Simulation summary

mBEEF run on rhombohedral AgNi3Cu3Al (R3m) (remark: doubtful: it includes the strain energy of another functional's geometry) finished: heat of formation = -0.1 eV per atom
PET-OMat-S+D3(BJ) (machine-learned potential) run on tetragonal Sc4In3N7 (I4mm) finished: V/N = 12 Å³/atom
SevenNet-l3i5 (machine-learned potential) run on tetragonal Ti4PtGa (I422) finished: V/N = 17 Å³/atom
r2SCAN-L run on VWMoMn (P42/mmc), +1% uniaxial strain along [001] finished: DOS within ~0.2 eV of EF = 0.427 states/eV per atom
r2SCAN+rVV10 run on orthorhombic GaBSb2 (Aem2) finished: DOS within ~0.2 eV of EF = 0.296 states/eV per atom
HSE06 run on tetragonal Pd2CuSn (P4/mmm) finished: DOS within ~0.2 eV of EF = 0.341 states/eV per atom, mean Fermi speed = 7.780 10⁵ m/s
LDA run on KSc2NbO6 (R3) finished: heat of formation = -3.3 eV per atom
HSE06 run on CoIn2 (Fddd), at 7.5 GPa finished: V/N = 17 Å³/atom [measured: CoIn2 (Fddd) at ambient pressure: volume 18.46 Å³/atom (diffraction)]